First-principles data

According to r2SCAN, In6Sb2Se3S (space group Amm2) has a cell volume per atom of 25.8 Å3/atom.

According to r2SCAN, Ge1 Hf2 (space group I4/mcm) has an a-axis length of 6.607 angstrom, a length of lattice vector c of 5.276 angstrom, a density of 12.39 g/cc, an average nearest-neighbor distance ⟨d_NN⟩ of 2.763 angstrom, a shortest Hf–neighbor distance in the first coordination shell of 2.825 angstrom and a longest center-to-vertex distance in the Hf coordination polyhedron of 3.534 angstrom. In the lab, it shows a = 6.596, c = 5.291 Å (polycrystal, X-ray powder diffraction).